C6H14CuO8 (P21/c): theory against experiment

Volume
- calculated, r²SCAN+rVV10: 8 Å³/atom
- lab: 8.71 Å³/atom (292 K, diffraction)